formula; symmetry; case; experiment; functional; remark; maximum zone-center phonon frequency (no LO-TO splitting) [cm^-1]
TlBiSe2; R-3m; (0001) in-plane biaxial strain of +2%; -; SevenNet-l3i5 (machine-learned potential); without LO-TO splitting; 133
FePd; Pm-3m; -; -; MACE-MPA-0 (machine-learned potential); "not the ground state; without LO-TO splitting"; 178
NbSe2; -; 2D sheet; -; PET-OMat-S (machine-learned potential); without LO-TO splitting; 283
TaNbRu2; P4/mmm; -1.2% biaxial strain in the (001) plane; -; PBE; without LO-TO splitting; 198
tetrataenite (FeNi); -; [110] axis strained uniaxially by -2%; -; PBEsol; without LO-TO splitting; 302
La2MnFeSi2; P-4m2; -; -; SevenNet-l3i5 (machine-learned potential); without LO-TO splitting; 361
InP; P63mc; lattice parameters set to InAs values; InP (F-43m): highest zone-centre phonon = 304 cm⁻¹ (at room temperature, by Raman scattering, on a single crystal); PBEsol; without LO-TO splitting; 282
1T-HfSe2; P-3m1; +0.8% biaxial strain in the (0001) plane; -; PBE+D3(BJ); without LO-TO splitting; 215
AuHO2; -; 2D sheet; -; PBE; "doubtful; without LO-TO splitting"; 1626
LiC; Immm; (001) in-plane biaxial strain of -1.2%; unstrained LiC (Immm): highest zone-centre phonon = 1872 cm⁻¹ (powder, Raman at room temperature); PBEsol; without LO-TO splitting; 1896
TlAlSb2; P-4m2; on the lattice of InAlSb2; -; PBEsol; without LO-TO splitting; 303
NbTaMo2; Fm-3m; lattice parameters set to NbWMo2 values; -; PET-OMat-S (machine-learned potential); without LO-TO splitting; 254
CsAuTe; Pmma; (001) in-plane biaxial strain of -3.6%; -; PBEsol; without LO-TO splitting; 203
delta-HfN; -; under uniaxial strain of -3% in the [001] direction, other dimensions fixed; -; SevenNet-0 (machine-learned potential); without LO-TO splitting; 415
L10 PdPt; -; -; -; PBEsol; without LO-TO splitting; 215
Ti2CO2; I-4m2; lattice parameters set to Ge2CO2 values; -; PBE+D3(BJ); without LO-TO splitting; 789
SiO2; P6222; [0001] axis strained uniaxially by -0.5%; unstrained SiO2 (rutile (stishovite), P42/mnm): highest zone-centre phonon = 967 cm⁻¹ (Raman scattering); vdW-DF2; without LO-TO splitting; 1124
Rb2PtF6; P-3m1; strained +2.25% in shear between [11-20] and [1-100]; -; PBE; without LO-TO splitting; 551
LaNiPS; P4/nmm; -; -; MACE-MPA-0 (machine-learned potential); "doubtful: it relaxed to a cell whose proportions differ from the given one's by over 8%; without LO-TO splitting"; 314
YZn3C2; P6/mmm; -; -; WC; without LO-TO splitting; 404
PbSnO2; P4mm; +3.6% biaxial strain in the (001) plane; -; LDA; without LO-TO splitting; 395
InTe-II; -; (001) in-plane biaxial strain of -3.6%; -; PBEsol; without LO-TO splitting; 129
Pb2SSe; P4/nmm; strained +0.75% in shear between [100] and [001]; -; rVV10; without LO-TO splitting; 177
W2MoGeSi5; Cm; -; -; SevenNet-0 (machine-learned potential); without LO-TO splitting; 344
Pd2Au3Cu2Si3; P2/m; -; -; PET-OMat-S (machine-learned potential); without LO-TO splitting; 357
PbSc2ZrO6; R32; -; -; MACE-MPA-0 (machine-learned potential); without LO-TO splitting; 678
BaSrTi2O6; Fm-3m; [111] axis strained uniaxially by -3%; -; PBEsol; without LO-TO splitting; 807
InGaP2; P3m1; (0001) in-plane biaxial strain of -4.5%, no out-of-plane cell relaxation; unstrained InGaP2 (alloy, F-43m): highest zone-centre phonon = 372 cm⁻¹ (infrared transmission); MACE-MPA-0+D3(BJ) (machine-learned potential); without LO-TO splitting; 401
WSe2; P63/mmc; lattice parameters set to WS2 values; unstrained WSe2 (P63/mmc): highest zone-centre phonon = 310 cm⁻¹ (resonant Raman scattering); rev-vdW-DF2; without LO-TO splitting; 319
rocksalt HfC; Fm-3m; (001) in-plane biaxial strain of -1%; -; PBEsol; without LO-TO splitting; 481
Ge5Si3; P3m1; [1-100] axis strained uniaxially by +2.4%; -; PET-MAD-S 1.6 (machine-learned potential); without LO-TO splitting; 475
SiGe; P3m1; (10-10) in-plane biaxial strain of +2%; Si0.5Ge0.5 (diamond-type random alloy, Fd-3m): highest zone-centre phonon = 490 cm⁻¹ (film, 300 K, Raman scattering); PET-MAD-S 1.6 (machine-learned potential); without LO-TO splitting; 474